## CaAl2Te4 (I422), +2% (110) biaxial strain
LMBJ results
electron band mass: 0.34 m₀

## Ta4Ti5 (I4/mmm)
PBEsol results
remark: without LO-TO splitting
highest-frequency Γ mode without LO–TO splitting: 209 cm^-1

## 1T-vanadium disulfide
rev-vdW-DF2 results
V/N: 16.7 Å3/atom

## C15 erbium dialuminide, biaxially strained by +2.4% in the (001) plane, cell otherwise fixed
PBEsol results
remark: doubtful
electronic DOS in a window of about ±0.2 eV centered on the Fermi energy: 2.501 states/eV per atom
spin polarisation in the vicinity of the Fermi level: -76.30 %
elastic strain energy: 9.499 meV atom⁻¹

## Mg2AsN3 (Cmc21), +1.12% shear strain between [100] and [001]
rev-vdW-DF2 results
theoretical smallest direct gap: 3.000 eV

## YScAl2N4 (I-4m2)
PBEsol results
hole effective mass (harmonic mean over directions): 0.431 m₀
median optical excitation energy: 5.980 eV

## Au4CoGa (Cmmm)
r2SCAN results
V/N: 16.2 Å3/atom

## NaLaTa2O6 (Fm-3m)
PBEsol results
polycrystalline Poisson's ratio ν (Hill average): 0.344
polycrystalline longitudinal sound velocity: 6.177 km/s
polycrystalline shear wave velocity: 3.012 km/s
Debye temperature derived from elastic moduli: 431.5 K

## InGa3PSb3 (Amm2)
rSCAN results
strong-absorption onset (α = 10 μm⁻¹): 1.616 eV
reflectivity R(λ = 589 nm): 41.30 %
589 nm refractive index: 4.261
193 nm refractive index: 0.916
extinction coefficient at 193 nm: 2.394

## MoIr2Co (Cmcm), +1.5% biaxial strain in the (001) plane
LAK results
electronic DOS in a window of about ±0.2 eV centered on the Fermi energy: 0.849 states/eV per atom

## CsSnI2Br (Pmmm), initial space group P21/m
HSE06@PBE results
theoretical bandgap energy: 2.05 eV
observed: CsSnI2Br (phase not stated): optical gap 1.37 eV (Tauc plot)

## TlGaTe2 (thallium gallium telluride) (Ama2)
PBEsol results
remark: doubtful: the gap is so narrow that the bands may be inverted
electron band mass: 0.24 m₀

## SnSe (Pm-3m)
WC results
electronic DOS in a window of about ±0.2 eV centered on the Fermi energy: 0.509 states/eV per atom
mean Fermi velocity ⟨v_F⟩: 7.546 10⁵ m/s

## CoPtFe6 (P-6m2)
HSE06 results
remark: not the ground state
electronic DOS in a window of about ±0.2 eV centered on the Fermi energy: 0.429 states/eV per atom
spin polarisation in the vicinity of the Fermi level: -55.99 %
maximum atom-resolved spin moment: 3.219 μB

## Rb6H4ClF (C2/m)
HSE06 results
remark: doubtful
hole effective mass (harmonic mean over directions): 2.779 m₀

## UAsSe (P4/nmm)
HSE06 results
V/N: 23.1 Å3/atom
observed: volume 22.11 Å³/atom (diffraction)

## Tl2LiAlH6 (Fm-3m)
LDA results
electron band mass: 0.24 m₀

## Li3CrO8 (I-42m)
r2SCAN results
electron band mass: 7.08 m₀

## InAl5As5Sb (Cm)
evGW0@r2SCAN results
theoretical smallest direct gap: 1.990 eV

## PbCdF4 (P4/mmm)
SevenNet-0 (machine-learned potential) results
lowest zone-center optical phonon frequency (negative if imaginary): 74.23 cm^-1

## Sr6AlGaO2 (I4/mmm)
BEEF-vdW results
electronic DOS in a window of about ±0.4 eV centered on the Fermi energy: 0.692 states/eV per atom

## Ce2IrGe (P21/m)
r2SCAN results
remark: doubtful: it includes the strain energy of another functional's geometry
ΔE_f: -0.85 eV per atom

## Y2RuZnC (P4/mmm), -2% biaxial strain in the (100) plane
HSE06 results
V/N: 18.2 Å3/atom

## LuFeNO (P4/mmm)
HSE06 results
ΔE_f: -1.73 eV per atom

## Cu2SiSe3 (Cc)
HSE06 results
theoretical bandgap energy: 1.52 eV

## NbTe4 (niobium tetratelluride) (P4/mcc), ε = +2.25% along [001], all other strain components zero
HSEsol results
theoretical bandgap energy: 0.00 eV
observed: unstrained NbTe4 (P4/mcc): band gap 0 eV (metallic, no gap)

## ordered Cd0.25Mg0.5Zn0.25S (P3m1), P3m1 configuration, 40% heteroatomic pairs
LDA results
remark: doubtful: it includes the strain energy of another functional's geometry
energy relative to the P3m1 ordering with 20% unlike pairs: -0.197 meV atom⁻¹

## ZrPt2Ge3 (I4/mmm)
PBEsol results
electronic DOS in a window of about ±0.4 eV centered on the Fermi energy: 0.388 states/eV per atom

## LaCdIn5 (P4/mmm)
PBEsol results
polycrystalline Poisson's ratio ν (Hill average): 0.325
polycrystalline longitudinal sound velocity: 3.279 km/s
polycrystalline shear wave velocity: 1.669 km/s
Debye temperature derived from elastic moduli: 187.6 K

## alpha-PbO2-type tin dioxide, -1.5% (100) biaxial strain
r2SCAN results
electron band mass: 0.21 m₀
observed: unstrained SnO2 (P42/mnm): electron mass 0.3 m_e (density-of-states)

## zincblende magnesium telluride, +0.5% (110) biaxial strain
BLYP results
elastic strain energy: 0.393 meV atom⁻¹
direction-averaged in-plane stress σ_ip (positive for tension): 0.324 GPa

## Pt3Ag5 (Cmmm)
r2SCAN results
V/N: 16.4 Å3/atom